Calculated properties

compound, space group, case, functional, remark, result, experimental value
SnAl7, #123, on the lattice of GaAl7, PET-OMAD-S (machine-learned potential), -, bulk elastic modulus 100 GPa, -
Al2Ni, #164, -, EAM (force field), doubtful: it relaxed to a cell whose proportions differ from the given one's by over 8%; without LO-TO splitting, highest Γ-point phonon frequency 274 cm^-1, -
ScBiAl2O6, R3, +0.8% uniaxial strain along [0001], PBE0, "doubtful: the step to a band edge, which was taken from another method's bands, may not hold here", calculated energy gap 5.01 eV, -
CdZn6Se2Te5, #160, -, PBE, -, mass per unit volume 5.375 g/cm3; mean nearest-neighbor separation 2.610 Å; length of lattice vector a 4.326 Å; unit-cell edge length c 74.37 Å; mean distance d_avg of the 4 nearest atoms from the Zn site 2.631 Å, -
PtCuAl2, P4/mmm, -, PBEsol, -, mean atomic volume 13.6 Å³ per atom, -
Pt4GePb, P-6m2, -, PET-MAD-S 1.6 (machine-learned potential), -, mean atomic volume 16.9 Å³ per atom, -
Au2PbHfO4, #164, -, PBE, doubtful: it includes the strain energy of another functional's geometry, formation energy from the elements -1.22 eV atom⁻¹, -
Ba3ZrTi2O9, #123, +1.5% shear strain between [110] and [001], HSE06, -, calculated minimum direct band gap 3.318 eV, -
Hf3CrC2N2, P4mm, +1% biaxial strain in the (001) plane, PBE, -, mean atomic volume 11.8 Å³ per atom, -
Sn2SSe3, -, free-standing 2D crystal, PBEsol, doubtful, ionization potential 5.99 eV, -
Rb2GdAgI6, #225, -, PBE+U, -, net magnetic moment μ 0.70 μB per atom, -
Li8PbO6, R-3, -, SevenNet-0 (machine-learned potential), -, mean atomic volume 9.6 Å³ per atom, volume = 9.24 Å³/atom (diffraction)
Na2Ge2Se5, #63, -2.4% uniaxial strain along [010], PBEsol, -, length of lattice vector a 13.50 Å; lattice parameter b 13.05 Å; unit-cell edge length c 11.00 Å; mass per unit volume 4.016 g/cm3; mean nearest-neighbor separation 2.488 Å; shortest center-to-vertex distance in the Se coordination polyhedron 2.303 Å, "Na2Ge2Se5 (Cmcm): a = 13.507, b = 13.363, c = 11.034 Å (diffraction, on the paper's own axes); unstrained Na2Ge2Se5 (orthorhombic, first modification): density = 4.07 g/cm³ (X-ray density)"
rock-salt HfC, #225, at 20 GPa, PBEsol, -, mean atomic volume 11.4 Å³ per atom, -
CuAuSn8, #21, -, PBEsol, -, mass per unit volume 8.336 g/cm3; mean nearest-neighbor separation 2.773 Å; mean distance d_avg of the 8 nearest atoms from the Cu site 2.764 Å, -
WSiC2, P3m1, +0.75% biaxial strain in the (0001) plane, PBEsol, without LO-TO splitting, highest Γ-point phonon frequency 762 cm^-1, -
Mg2ZnO3, #186, -, rigid-ion Morse (force field), -, relative energy vs. the P3m1 ordering with 17% heteroatomic pairs -0.172 meV per atom, -
Ga2LuAlO6, #146, -, SevenNet-0 (machine-learned potential), -, Voigt–Reuss–Hill shear modulus 75.21 GPa; Young's modulus E in the Hill approximation 197.5 GPa; single-crystal elastic constant C11 317.9 GPa; single-crystal elastic constant C12 154.7 GPa; single-crystal elastic constant C13 101.2 GPa; single-crystal elastic constant C33 258.3 GPa, -
Ti3C2Ge MAX phase, -, +0.75% biaxial strain in the (0001) plane, PBEsol, -, density of states within about 0.4 eV of the Fermi energy 0.306 states/eV per atom; total energy per atom referenced to zero strain 1.724 meV per atom; mean in-plane normal stress in the tension-positive convention 3.087 GPa, -
HfSn3S5Se3, #6, -, PBE+D3(BJ), -, mean atomic volume 23.6 Å³ per atom, -
EuZn2Sb2, #164, at 6 GPa, LDA+U, -, calculated energy gap 0.00 eV, EuZn2Sb2 (P-3m1) at ambient pressure: band gap = 0.45 eV (295 K)
Cu2ScGaO4, #164, at 3 GPa, MACE-MPA-0 (machine-learned potential), without LO-TO splitting, highest Γ-point phonon frequency 699 cm^-1, -
PtV2P2Br2, #12, +1% uniaxial strain along [100], SevenNet-l3i5 (machine-learned potential), -, mean atomic volume 19.6 Å³ per atom, -
La3PbVO8, Cmcm, -, PBE+U, -, largest atomic spin magnetic moment 0.000 Bohr magnetons, -